Computed values

tetragonal Al$_2$GeSb$_4$Zn (I$\bar{4}$2m, #121); DFT (r2SCAN); shear modulus 32 GPa; Young's modulus 80 GPa
monoclinic Br$_{16}$Cd$_3$Zn$_5$ (P2$_1$/m, #11); r²SCAN+rVV10; crystallographic density D$_x$ 4.54 g/cc; formation energy with respect to competing phases 19 meV atom⁻¹; E$_{coh}$ per atom 2.51 eV per atom
rhombohedral AlGeS (R$\bar{3}$m, #166); r²SCAN+D4; crystallographic density D$_x$ 3.29 g/cc; formation energy with respect to competing phases 66 meV atom⁻¹
MoO$_3$-II; an optimally tuned hybrid with spin-orbit coupling; calculated bandgap 3.58 eV [expt.: MoO3 (orthorhombic alpha-MoO3, Pnma): band gap = 3.2 eV]
rhombohedral HfNb$_3$O$_6$ (R$\bar{3}$, #148); DFT (r2SCAN); crystallographic density D$_x$ 6.58 g/cc; formation energy with respect to competing phases -16 meV atom⁻¹; E$_{coh}$ per atom 7.16 eV per atom
Sc6ZrN7 (R-3); DFT (r2SCAN); crystallographic density D$_x$ 4.75 g/cc; formation energy with respect to competing phases -3 meV atom⁻¹; E$_{coh}$ per atom 6.71 eV per atom; DOS(E$_F$) 0.11 per eV per atom
triclinic CaDy$_{16}$S$_{18}$Se$_9$Zr (P1, #1); DFT (r2SCAN); cell volume per atom 27.1 Å^3/atom
CuAu-ordered AsGa$_2$P; hybrid DFT (HSE06); calculated minimum direct energy gap 1.90 eV; crystallographic density D$_x$ 4.71 g/cc; formation energy with respect to competing phases 9 meV atom⁻¹ [expt.: GaP0.5As0.5 (alloy, F-43m): smallest direct gap = 2.04 eV (polycrystal, 1e+17 carriers per cm³, 300 K, electroreflectance)]
orthorhombic BaSc$_2$Te$_4$ (Pnma, #62); hybrid DFT (HSE06); calculated minimum direct energy gap 1.10 eV
monoclinic BiIO$_7$Se (P2$_1$/c, #14); r²SCAN+rVV10; crystallographic density D$_x$ 6.48 g/cc; formation energy with respect to competing phases -17 meV atom⁻¹; E$_{coh}$ per atom 3.47 eV per atom
orthorhombic Ba$_2$O$_4$Ta (Pnma, #62); DFT (r2SCAN); crystallographic density D$_x$ 6.37 g/cc; E$_{coh}$ per atom 6.27 eV per atom; DOS(E$_F$) 0.03 per eV per atom
orthorhombic GeIn$_2$Te$_3$ (Immm, #71); DFT (r2SCAN); width of the hyperbolic energy window 0.00 eV; metric chroma (C*) 3; L* colour parameter 83; red–green coordinate a* -3; CIE 1976 colour parameter b* 1; smallest eigenvalue of the plasma frequency tensor 4.39 eV